LiBr in F-43m, neutral Li vacancy, 54-atom cell by HSE06 hybrid DFT → calculated maximum bandgap in the neighbourhood of the Fermi energy 5.703 eV, calculated ε(lowest unoccupied) − ε(highest occupied) 0.000 eV, net spin magnetisation per cell 1 μ_B, largest atomic spin magnetic moment 0.141 μ_B [measured: undoped LiBr (NaCl structure, Fm-3m): band gap 7.6 eV]
wolframite-type GaTaO4 in P2/c, Li substituting for Ga, 1 in 4 by HSE06 hybrid DFT → calculated maximum bandgap in the neighbourhood of the Fermi energy 3.967 eV, calculated ε(lowest unoccupied) − ε(highest occupied) 0.245 eV, net spin magnetisation per cell 2 μ_B, largest atomic spin magnetic moment 0.516 μ_B [measured: undoped GaTaO4 (P2/c): band gap 4.61 eV (powder, diffuse reflectance)]
ordered KTa0.5Nb0.5O3 in Cm, no. 8, neutral potassium-site vacancy (V_K) (site 1 of 2), 30-atom supercell by r2SCAN+D3(BJ) → calculated maximum bandgap in the neighbourhood of the Fermi energy 2.646 eV, calculated ε(lowest unoccupied) − ε(highest occupied) 0.000 eV [measured: undoped KTa0.5Nb0.5O3 (alloy): band gap 3.6 eV]
1T-titanium(IV) sulfide, hafnium incorporated on the titanium sublattice (Hf_Ti), substituted fraction x = 1/9 by GW (G0W0@HSE06) → calculated maximum bandgap in the neighbourhood of the Fermi energy 0.970 eV, calculated ε(lowest unoccupied) − ε(highest occupied) 0.970 eV [measured: undoped TiS2 (C6 (CdI2 type), P-3m1): optical gap 0.7 eV (298 K, near-stoichiometric, slightly Ti-rich)]
Ni2Mo3O8 in P63mc, no. 186, hydrogen incorporated on the oxygen sublattice (H_O) (next to 2 Mo and 2 Ni), substituted fraction x = 1/16 by HSE06 hybrid DFT (remark: doubtful: the cells may differ in a second way, such as a distortion that only some of them made, so their differences needn't come from the stated change) → calculated maximum bandgap in the neighbourhood of the Fermi energy 0.720 eV, calculated ε(lowest unoccupied) − ε(highest occupied) 0.720 eV, largest atomic spin magnetic moment 1.722 μ_B [measured: undoped Ni2Mo3O8 (polar hexagonal A2Mo3O8 (kamiokite type), P63mc): band gap 1.7 eV (single crystal, optical transmittance)]
Rb2ThCl2I4 in C2/m, no. 12 by DD-PBE0 → calculated maximum bandgap in the neighbourhood of the Fermi energy 5.414 eV, calculated ε(lowest unoccupied) − ε(highest occupied) 5.414 eV
NaLaTl2I6 in R3, no. 146, indium incorporated on the thallium sublattice (In_Tl) (site 1 of 2), 25% In substitution by GGA-PBEsol → calculated maximum bandgap in the neighbourhood of the Fermi energy 2.504 eV, calculated ε(lowest unoccupied) − ε(highest occupied) 2.504 eV
pyrochlore indium germanate, phosphorus incorporated on the indium sublattice (P_In), substituted fraction x = 1/8 by r2SCAN meta-GGA → calculated maximum bandgap in the neighbourhood of the Fermi energy 1.619 eV, calculated ε(lowest unoccupied) − ε(highest occupied) 1.619 eV [measured: undoped In2Ge2O7 (C2/m): band gap 4.43 eV]
rhombohedral BaBiO3 in R-3, Li substituting for Bi (site 1 of 2), 1 in 6 by SG4 → calculated maximum bandgap in the neighbourhood of the Fermi energy 0.405 eV, calculated ε(lowest unoccupied) − ε(highest occupied) 0.000 eV
K2LiGaF6 in Fm-3m, no. 225 by r2SCAN meta-GGA → calculated maximum bandgap in the neighbourhood of the Fermi energy 7.588 eV, calculated ε(lowest unoccupied) − ε(highest occupied) 7.588 eV
ordered Sr0.5Ca0.5PbTe2 in P2/m, no. 10, neutral tellurium-site vacancy (V_Te) (next to 1 Ca, 3 Pb and 2 Sr), 32-atom supercell by HSE06 hybrid DFT → calculated maximum bandgap in the neighbourhood of the Fermi energy 1.322 eV, calculated ε(lowest unoccupied) − ε(highest occupied) 1.322 eV
tin(II) telluride (SnTe) in Pnma, no. 62, lead incorporated on the tin sublattice (Pb_Sn), substituted fraction x = 1/16 by HISS → calculated maximum bandgap in the neighbourhood of the Fermi energy 0.758 eV, calculated ε(lowest unoccupied) − ε(highest occupied) 0.758 eV [measured: undoped SnTe (NaCl type, Fm-3m): band gap 0.18 eV (at L)]
barium thiosilicate (Ba2SiS4) in P21/m, no. 11, neutral sulfur-site vacancy (V_S) (site 1 of 3), 28-atom supercell by GGA-PBEsol → calculated maximum bandgap in the neighbourhood of the Fermi energy 2.048 eV, calculated ε(lowest unoccupied) − ε(highest occupied) 2.048 eV
ScCuSnS3 in Cmc21, no. 36, neutral sulfur-site vacancy (V_S) (next to 1 Cu, 2 Sc and 1 Sn), 36-atom supercell by r2SCAN+D3(BJ)-ATM+SOC → calculated maximum bandgap in the neighbourhood of the Fermi energy 0.787 eV, calculated ε(lowest unoccupied) − ε(highest occupied) 0.787 eV
ordered Cs0.5Rb0.5S in Imm2, no. 44 by GGA-PBEsol → calculated maximum bandgap in the neighbourhood of the Fermi energy 1.702 eV, calculated ε(lowest unoccupied) − ε(highest occupied) 1.702 eV
orthorhombic Ba2SiO4 in Pnma, B substituting for Si, 1 in 4 by HSE06+SOC → calculated maximum bandgap in the neighbourhood of the Fermi energy 4.137 eV, calculated ε(lowest unoccupied) − ε(highest occupied) 1.660 eV, net spin magnetisation per cell 1 μ_B, largest atomic spin magnetic moment 0.580 μ_B, largest orbital moment magnitude on any atom 0.004 μ_B